First-principles data

Within DFT (r2SCAN), Pt8Al [P-31m] is found to have a density of 19.43 g/cm³, an energy above competing phases of 24 meV/atom, a cohesive energy of 5.76 eV/atom and a states at Fermi level of 1.03 per eV per atom.
Within r²SCAN+U, ZnV2O6 [C2/c] is found to have a volume of 15.2 Å³ per atom. When ZnV2O6 (C2) is measured, the volume is 11.07 Å³/atom (diffraction).
The (10-11) surface of Pt3Te8 [R-3] was studied in RPBE, where its surface energy equals 0.14 J/m².
Within HSE06 with spin-orbit coupling, ordered Ge0.625Si0.375 [P-43m] is found to have a theoretical band gap of 0.93 eV.
Mn3Fe2Ge3 [P6_3/mcm] (double counting: fixed, kelvin: 600) was studied in r²SCAN+DMFT at 600 K with a fixed double counting, paramagnetic, where its paramagnet's gap by DMFT equals 0.0 eV, its paramagnet's largest lasting local moment along one axis by DMFT equals 2.95 μB and its largest instantaneous local moment along one axis by DMFT equals 3.26 μB.
phenakite-type Be2GeO4 (start: r²SCAN) was studied in G₀W₀@r²SCAN, where its least direct gap by G0W0 from r2SCAN equals 7.58 eV and its excess of the least direct gap over the band gap by G0W0 from r2SCAN equals 0.00 eV.
Within hybrid DFT (HSE06), Cs4Sn(SH)3(SeH)3 [R3c] is found to have a volume of 33.0 Å³ per atom.
Ca12Cr11TaO48 [C222] was studied in r²SCAN+U (remark: the magnetic order is undecided), where its largest atomic moment equals 0.17 μB, its magnetisation equals 0.01 T and its lead of parallel spins over the best other order equals 0.0 meV per magnetic atom.
The (111) facet of Mn2O3 [Pbcn] was studied in DFT (r2SCAN), where its surface energy equals 1.00 J/m².
The (101) surface of CaAs2 [P21/m] was studied in RPBE, where its adsorption energy of H by RPBE equals 0.15 eV, its adsorption energy of OH by RPBE equals -1.31 eV and its adsorption energy of H less that of OH by RPBE equals 1.46 eV.
Within hybrid DFT (HSE06), SiTe3O8 [Ia-3] is found to have a formation energy of -1.33 eV per atom.
Within DFT (r2SCAN), Co2Te3O12 [Cmm2] is found to have a magnetic moment of 0.00 μB per atom.